Computed values

compound; space group; system; functional; calculated lowest direct band-gap energy E_dir [eV]; experimental value
ordered AlP0.5Sb0.5; R3m; biaxially strained by -1% in the (0001) plane; HSE06@PBE; 1.090; -
InPS4; I-4; -3% uniaxial deformation along [001]; AM05; 2.393; unstrained InPS4 (I-4): band gap = 3.44 eV
Bi2Te2Se; -; two-dimensional crystal, strained -0.8% along both in-plane axes; DFT (LDA); 1.183; -
LaYAl2O6; Imm2; -; DFT-r2SCAN; 4.673; -
ScZnInO4; R3m; -; PBE0; 4.228; -
PbSrHfSnO6; Pmmm; -; HSE06@PBE; 4.733; -
GeSb2Se2Te2; -; two-dimensional crystal, +1.5% uniaxial strain along the shortest lattice vector, other dimensions fixed; HSE06@PBE; 0.987; -
4H-Si; P63/mmc; -; DFT-PBEsol; 1.202; Si (Fd-3m): smallest direct gap = 3.4 eV (298 K, at Γ)
PbCdF4; R-3m; -; rSCAN; 4.222; -
ordered Ga0.75In0.25N; P3m1; -; GW (G0W0 from PBE); 1.540; Ga0.75In0.25N (alloy, P63mc): band gap = 2.55 eV (film, 105 nm, 295 K, optical transmission)
ordered GaSe0.5S0.5; P-6m2; +2% uniaxial deformation along [1-100]; HSE06@PBE; 1.611; -
BaAl2ZrO6; R32; under 6 GPa; HSEsol; 4.536; -